Simulation summary

Tersoff (force field) gives zincblende GaN (under an applied pressure of 4 GPa) a volume per atom of 11 Å³ per atom. As measured, GaN (P63mc) at ambient pressure has a volume of 11.52 Å³/atom (diffraction).